Calculated properties

Ga<sub>3</sub>Pr<sub>3</sub>Ge<sub>2</sub>O<sub>10</sub>S<sub>3</sub> in P-62c by rVV10 -> lattice constant a 10.214 Å, unit-cell parameter c 7.476 Å
ZnLa<sub>2</sub>BaO<sub>5</sub> in I4/mcm by r²SCANh -> lattice constant a 6.895 Å, unit-cell parameter c 11.568 Å [measured: a = 6.909, c = 11.591 Å (diffraction)]
half-Heusler CoHfSb by vdW-DF-cx -> lattice constant a 5.999 Å [measured: a = 6.038 Å]
L12 Al<sub>3</sub>U by optB88-vdW -> lattice constant a 4.288 Å [measured: a = 4.287 Å (cubic)]
MnAl2O4 spinel in Fd-3m by vdW-DF3-opt2 -> lattice constant a 8.219 Å [measured: a = 8.241 Å (spinel)]
FeNdO<sub>3</sub> perovskite by PBE -> lattice constant a 5.699 Å, unit-cell parameter c 5.459 Å [measured: a = 5.579 Å (polycrystal, 295 K, powder XRD, on the paper's own axes)]
rhombohedral BiI<sub>3</sub> in R-3 by PBEsol -> lattice constant a 7.573 Å, unit-cell parameter c 20.867 Å [measured: a = 7.5, c = 20.65 Å (DO5)]
Fe2MnGa in Fm-3m by optB86b-vdW -> lattice constant a 5.645 Å
α-SnO in P4/nmm by r2SCAN -> lattice constant a 3.804 Å, unit-cell parameter c 4.956 Å [measured: a = 3.79, c = 4.83 Å (romarchite)]
AuRbCl<sub>4</sub> in C2/c by PBEsol -> lattice constant a 12.276 Å, length of lattice vector b 5.861 Å, unit-cell parameter c 9.922 Å [measured: b = 5.902 Å (crystal structure determination, on the paper's own axes)]
Mg<sub>2</sub>Si in Fm-3m by RPBE -> lattice constant a 6.419 Å [measured: a = 6.35 Å (anti-fluorite, 298 K)]
ScCo2 in Fd-3m by r²SCAN+D4 -> lattice constant a 6.874 Å [measured: a = 6.928 Å (MgCu2 type)]
CrNaSi<sub>2</sub>O<sub>6</sub> in C2/c by LAK -> lattice constant a 9.625 Å, length of lattice vector b 8.737 Å, unit-cell parameter c 5.296 Å, unit cell parameter beta 107.89 degrees [measured: a = 9.579, b = 8.722, c = 5.267 Å (single crystal, 297 K, single-crystal X-ray diffraction, on the paper's own axes)]
MoVO<sub>5</sub> in P4/n by LAK -> lattice constant a 6.619 Å, unit-cell parameter c 4.315 Å [measured: a = 6.608, c = 4.265 Å]
Mo<sub>3</sub>Zn<sub>2</sub>O<sub>8</sub> in P6<sub>3</sub>mc by optB88-vdW -> lattice constant a 5.805 Å, unit-cell parameter c 9.981 Å [measured: a = 5.782, c = 9.934 Å (293 K, diffraction)]
V<sub>4</sub>Ba<sub>2</sub>Te<sub>3</sub>O<sub>18</sub> in C2/c by BEEF-vdW (remark: it relaxed far from the starting structure) -> lattice constant a 20.732 Å, length of lattice vector b 5.867 Å, unit-cell parameter c 14.936 Å, unit cell parameter beta 99.25 degrees